First-principles data

When Lu2YAlO6 (I4/m) is calculated with PBE (remark: doubtful), the direction-averaged hole mass m_h (harmonic mean) is 1.826 m_e.

We ran PBEsol on Sn2RuTaO6 (Pmm2) and found that its density of states within about 0.2 eV of the Fermi energy is 0.312 states/eV per atom, its spin polarization near the Fermi level is -19.58 % and its highest spin moment of any atom is 0.475 μ_B.

When Heusler MgNi2In (-1.5% (001) biaxial strain) is calculated with PBEsol (remark: doubtful: it includes the strain energy of another functional's geometry), the energy difference ΔE with respect to the unstrained lattice is -1.440 meV per atom.

As measured, V2O3 (R-3c) at ambient pressure has a volume of 9.86 Å³/atom (diffraction). We ran PET-OMAD-S (machine-learned potential) on V2O3 (R-3m) (at 2 GPa) and found that its average volume per atom is 17.2 Å3/atom.

We ran PBEsol on In2GaAlSb4 (R3m) and found that its G_VRH is 23.68 GPa, its Young's modulus (Voigt–Reuss–Hill average) is 60.79 GPa, its C11 is 81.83 GPa, its C12 is 31.80 GPa, its C13 is 26.25 GPa and its C33 is 89.75 GPa.

When PtNi2Cu4 (R3m) (ε_[0001] = +2%, uniaxial) is calculated with PBE, the average transverse strain is -0.438 %.

When LiPrTl2 (R-3m) (-2.4% (10-10) biaxial strain) is calculated with MACE-MPA-0 (machine-learned potential), the average volume per atom is 26.0 Å3/atom.

When Sn4SiGe5 (Imm2) is calculated with LAK (remark: doubtful: it includes the strain energy of another functional's geometry), the heat of formation is 0.11 eV per atom.

When K2MnF4 (I4/mmm) is calculated with AM05, the magnetic moment is 0.71 μB/atom.

We ran PBEsol on Ga3Al2InSb6 (Cm) (ε_[100] = +0.8%, uniaxial) and found that its density of states within about 0.4 eV of the Fermi energy is 0.402 states/eV per atom.

We ran PBEsol on AgLi5AlSn (R3m) and found that its heat of formation is -0.26 eV per atom.

In the lab, In0.4Ga0.6N (alloy, P63mc) shows a band gap of 2.05 eV (film, optical transmission). When ordered In0.4Ga0.6N (R3m) is calculated with HSE06, the calculated min. direct gap is 1.250 eV.

We ran PBE+U on MoMn2BiO8 (C2/m) and found that its length of lattice vector a is 9.884 Å, its unit-cell parameter b is 8.569 Å, its lattice constant c is 7.386 Å and its lattice parameter β (conventional cell) is 98.00 °.

We ran PBEsol on KYIrO4 (I4mm) and found that its magnetic moment is 0.06 μB/atom.

When spinel HgAl2S4 is calculated with LDA (remark: doubtful: it includes the strain energy of another functional's geometry), the heat of formation is -1.00 eV per atom.

We ran r2SCAN on NbPt2Si3 (Pmc21) and found that its average volume per atom is 15.3 Å3/atom.

When K2CuFeH6 (P4/mmm) is calculated with r2SCAN, the calculated energy band gap is 0.00 eV.

When CuMg4As3 (P-6m2) is calculated with PBEsol, the density of states within about 0.2 eV of the Fermi energy is 0.173 states/eV per atom.

We ran PBE+D3(BJ) on In3GaSe3S (P3m1) (-2% (0001) biaxial strain) and found that its calculated min. direct gap is 0.819 eV.

As measured, SrTiO3 (Pm-3m) has a highest zone-centre phonon of 546 cm⁻¹ (cubic perovskite, earlier experimental reports). We ran optB88-vdW on cubic SrTiO3 (Pm-3m) (remark: without LO-TO splitting) and found that its maximum zone-center phonon frequency (no LO-TO splitting) is 530 1/cm.

We ran RPBE on V2SSe2 (P-3m1) and found that its magnetic moment is 0.80 μB/atom.

We ran PET-MAD-S 1.6 (machine-learned potential) on Mg5In (P-62m) (+1.6% (0001) biaxial strain) and found that its average volume per atom is 22.9 Å3/atom.

When Ag2CoAl (P4/mmm) is calculated with PET-OMAD-S (machine-learned potential) (remark: without LO-TO splitting), the maximum zone-center phonon frequency (no LO-TO splitting) is 279 1/cm.

We ran PBE on AlBN2 (P-4m2) (-2% (100) biaxial strain) and found that its energy difference ΔE with respect to the unstrained lattice is 13.97 meV per atom and its average of the two in-plane principal stresses (tension taken as positive) is -13.79 GPa.